Computed values

Cd15PbGe8Si8P32 [P2, #3] by r2SCANh → calculated band gap 1.09 eV
MgBe12C5N2 [P-3m1] by r2SCAN+rVV10 → calculated band gap 1.58 eV
cesium magnesium arsenide CsMg4As3 [P4/mmm, #123] by HSE06 → calculated band gap 1.81 eV
GaAl3Te6 [P1] by G0W0 with spin-orbit coupling → calculated band gap 1.95 eV
lanthanum indium arsenide La3InAs3 [P4/nmm, #129] by r²SCAN → calculated band gap 0.00 eV
mercury vanadium oxide HgVO3 [P-1, #2] by r2SCAN+rVV10 → calculated band gap 2.06 eV
CsOCN [Ima2, #46] by HSE06 → calculated band gap 5.99 eV
Ag2MgSnTe4 [I-42m] by HSE06 → calculated band gap 0.84 eV
GeSi4Br2 [P-3m1, #164] by HSE06 → calculated band gap 1.14 eV
Nb2Te3SeI4 [P1, #1] by G0W0 with spin-orbit coupling → calculated band gap 1.46 eV
Li3Ag2AuGa6O12 [C2/m, #12] by r²SCAN → calculated band gap 1.44 eV
Hf8Ge3Si5O32 [P-4] by HSE06 → calculated band gap 6.49 eV
manganese aluminum hafnium oxide MnAl30HfO48 [P1, #1] by HSE06 → calculated band gap 4.55 eV
TaNBrCl [C2/m, #12] by r2SCAN+rVV10 → calculated band gap 2.38 eV
Cd3BeTe4 [P63mc] by HSE06 with spin-orbit coupling → calculated band gap 1.76 eV
alpha-AgF2 [Pbca, #61] by r2SCAN+rVV10 → calculated band gap 0.71 eV [lab value: band gap = 2.2 eV (alpha-AgF2, ceramic, spectroscopic ellipsometry)]